Simulation summary

Pd3NiGe4 (Pm) | PBE | electronic density of states near the Fermi level (within about 0.2 eV) 0.315 states/eV per atom
Ni3Fe (R-3m), under 6 GPa pressure | PBEsol | electronic density of states near the Fermi level (within about 0.2 eV) 1.214 states/eV per atom | average Fermi velocity 2.707 10⁵ m/s | near-E_F spin polarization -59.46 % | largest on-site spin moment 2.281 μ_B [lab value: Ni3Fe (Pm-3m) at ambient pressure: ordered moment = 2.75 μB (for Fe, neutron diffraction)]